Benchmark for C8H8O4F2 (P-1)

Volume: calculated: r2SCAN+rVV10 8.92 Å³/atom | expt.: 9.92 Å³/atom (301 K, diffraction)